[r2SCAN meta-GGA] trigonal ordered Cd0.5Hg0.25Zn0.25S (P3m1): calculated smallest direct gap = 1.046 eV
[HSE06 hybrid DFT] tetragonal SrC2 (P4_2/mnm): calculated smallest direct gap = 3.642 eV
[DSH] rhombohedral Ca2GeI6 (R-3m) (remark: doubtful: the k-mesh, or the interpolation on it, may be too coarse): calculated smallest direct gap = 4.353 eV
[SG4] tetragonal ordered MgSi0.5Ge0.5Sb2 (I-4): calculated smallest direct gap = 0.627 eV
[HSE06 hybrid DFT] monoclinic YSeO3F (P2_1/m), +0.75% uniaxial strain along [100]: calculated smallest direct gap = 5.609 eV
[B1WC] SnSi9 (I-4): calculated smallest direct gap = 1.891 eV
[LC-ωPBE] tetragonal LaCu2BiO2Se2 (P4mm): calculated smallest direct gap = 5.500 eV
[HSE06 hybrid DFT] monoclinic ZrO2 (P21/c), at 15 GPa: calculated smallest direct gap = 5.931 eV; vs expt.: ZrO2 (monoclinic, P21/c) at ambient pressure: smallest direct gap 5.3 eV (electron energy loss spectroscopy)
[MGGAC] trigonal LaCoPoO6 (P312): calculated smallest direct gap = 2.453 eV
[MS2] tetragonal ordered YOCl0.5I0.5 (P4mm): calculated smallest direct gap = 4.222 eV
[HSE06+D3(BJ)] monoclinic SbS2 (C2/m): calculated smallest direct gap = 1.084 eV
[AM05] cubic LiTiPdTl (F-43m), on the lattice of LiTiPdAl: calculated smallest direct gap = 1.231 eV
[WC] CdMgS2 (P4/mmm) (remark: doubtful: the gap is so narrow that the bands may be crossed or inverted): calculated smallest direct gap = 1.364 eV
[HSE06+D3] PoSe2 (C2/m) (remark: doubtful: the cell's symmetry or starting geometry may have kept it from a lower structure): calculated smallest direct gap = 1.556 eV
[DFT-LDA] rhombohedral SnZnSe2 (R3m), at 2 GPa: calculated smallest direct gap = 0.665 eV
[PBEsol+D3(BJ)] MgZn2In2Se6 (P1), -2% biaxial strain in the (100) plane: calculated smallest direct gap = 0.873 eV